Br2 Cs3 F1 (#187) was studied in LDA, where its effective mass of electrons equals 0.39 m_0.

Within LDA, 3C-silicon carbide (#216) (+0.5% (001) biaxial strain) is found to have a calculated lowest direct bandgap of 4.472 eV. In the lab, unstrained SiC (cubic, F-43m) shows a smallest direct gap of 6.0 eV (300 K).

ilmenite-type zinc metasilicate (#148) was studied in PBEsol+D3(BJ), where its V/N equals 8.9 Å³/atom. In experiments on ZnSiO3 (C2/c), the volume is 11.05 Å³/atom (diffraction).

Within rev-vdW-DF2, Co1 O3 Sb1 (#99) (+0.8% (001) biaxial strain) is found to have a magnetic moment of 0.00 Bohr magnetons per atom.

zinc blende ZnS (+0.5% (111) biaxial strain) was studied in LDA, where its V/N equals 18.8 Å³/atom. In the lab, unstrained ZnS (F-43m) shows a volume of 20.51 Å³/atom (diffraction).

Within SevenNet-0 (machine-learned potential), Fe2CoNi (Cm) (at 2.5 GPa) is found to have a V/N of 10.8 Å³/atom.

Within MACE-MPA-0+D3(BJ) (machine-learned potential), hafnium germanate (#113) is found to have a formation energy of -2.75 eV atom⁻¹.

Within LDA, Sn2F3I (Cmcm) (+1% uniaxial strain along [100]) is found to have a calculated electronic band gap of 2.21 eV.

Within SevenNet-0 (machine-learned potential), Au2 Ni1 Pd3 Sn2 (#25) (remark: without LO-TO splitting) is found to have a highest-frequency Γ mode without LO–TO splitting of 162 cm^-1.

Within PBEsol, Ca3Zr3In2N2 (P-4m2) is found to have a density of 5.496 g/cm³, a mean distance to the closest neighbouring atom of 2.470 Å, a cell parameter a of 4.614 Å, a cell parameter along the c axis of 9.245 Å and an average nearest-neighbor distance at the 2-coordinate Ca site of 2.347 Å.

Co1 Fe1 Mn1 Ni1 (#25) (-1.6% (001) biaxial strain) was studied in PBEsol (remark: doubtful), where its ΔE vs. the undeformed cell equals 9.542 meV/atom.

Within GFN1-xTB (tight binding), wurtzite gallium(III) arsenide is found to have a G_Hill of 29.79 GPa, an aggregate Young's modulus Y (VRH) of 75.82 GPa, a total energy per atom referenced to the zinc-blende (B3) structure of 4.24 meV/atom, a polycrystalline Poisson's ratio ν (Hill average) of 0.273, an empirical-model Hv of 4.498 GPa and a longitudinal wave velocity of the polycrystalline aggregate of 4.372 km s⁻¹. Experimentally, GaAs (F-43m) has a shear modulus of 46.6 GPa, a Young's modulus of 117 GPa, a Poisson's ratio of 0.24, a Knoop hardness of 7.5 GPa and a longitudinal speed of sound of 5.24 km/s.

Al1 Ga1 P2 (#10) was studied in PBEsol, where its formation energy equals -0.28 eV atom⁻¹.

Ge1 S3 Se1 Sn1 (#1) (-1.5% (001) biaxial strain) was studied in PBEsol, where its calculated lowest direct bandgap equals 1.670 eV.

MgAl2ZrO6 (R32) was studied in r2SCAN, where its calculated electronic band gap equals 4.30 eV.

aluminium niobate (#65) (uniaxial strain ε = +1% along [001]) was studied in LDA, where its distance from Nb to its farthest first-shell neighbor equals 1.978 Å and its mean transverse strain ε_trans equals -0.317 %.

Within LDA, Al2 As1 Sb1 (#115) (uniaxial strain ε = -2% along [100]) is found to have a hole conductivity effective mass (directional harmonic mean) of 0.201 m_0, a ΔE vs. the undeformed cell of 3.352 meV/atom and a uniaxial stress (tension positive) of -2.097 GPa.

Within PBE, Al2 Cu1 Ni1 (#123) (+2% (001) biaxial strain) is found to have a V/N of 12.8 Å³/atom.

Within PBE, Cd1 Se3 Te1 Zn3 (#25) is found to have a V/N of 26.5 Å³/atom.

Within GFN1-xTB (tight binding), an isolated sheet of Mo3 S1 Se7 W1 is found to have an effective mass of electrons of 0.60 m_0.

Within MACE-MPA-0 (machine-learned potential), TiTaNb5N7 (Cm) is found to have a bulk modulus K of 293 GPa.

Within PET-OMat-S (machine-learned potential), Laves phase CsBi2 (#227) (in the RbBi2 lattice) is found to have a longitudinal wave velocity of the polycrystalline aggregate of 2.647 km s⁻¹, a transverse wave speed cT in a polycrystalline solid of 1.430 km s⁻¹ and a Debye temperature from elastic constants of 141.3 K. Experimentally, unstrained CsBi2 (Fd-3m) has a Debye temperature of 123 K (single crystal, calorimetric, low-temperature specific heat).

Within LAK, Cd2SSe (Pmc21) (remark: doubtful: it includes the strain energy of another functional's geometry) is found to have a formation energy of -0.86 eV atom⁻¹.

Within r2SCAN, O6 Pb1 Sn1 Sr1 Ti1 (#47) (at 2.5 gigapascals) is found to have a hole conductivity effective mass (directional harmonic mean) of 0.604 m_0.

Ge1 Si7 (#215) (-2.4% (001) biaxial strain) was studied in PBE (remark: without LO-TO splitting), where its highest-frequency Γ mode without LO–TO splitting equals 509 cm^-1.

Within HSE06, sodium chromite (#12) is found to have a calculated electronic band gap of 4.71 eV.

Within HSE06@PBE, BeBr2 (Ibam) (-1.2% uniaxial strain along [001]) is found to have a calculated electronic band gap of 6.55 eV.

LaNdH6 (R-3m) (+1.5% biaxial strain in the (0001) plane) was studied in LDA, where its magnetic moment equals 0.39 Bohr magnetons per atom.

Pb2HfSnO6 (P4/m) (-0.75% biaxial strain in the (001) plane) was studied in SevenNet-0 (machine-learned potential), where its V/N equals 14.0 Å³/atom.

Within PBE, an isolated sheet of Ge1 In1 Sb1 Te4 is found to have an effective mass of electrons of 0.24 m_0.

2H-silicon was studied in r2SCAN, where its hole conductivity effective mass (directional harmonic mean) equals 0.264 m_0. Measurements on Si (diamond, Fd-3m) find a hole mass of 0.5 m_e (298 K).

nickel thiophosphate (#12) was studied in rVV10, where its calculated electronic band gap equals 0.62 eV. In the lab, it shows a band gap of 1.8 eV (monoclinic layered, single crystal, spectroscopic ellipsometry).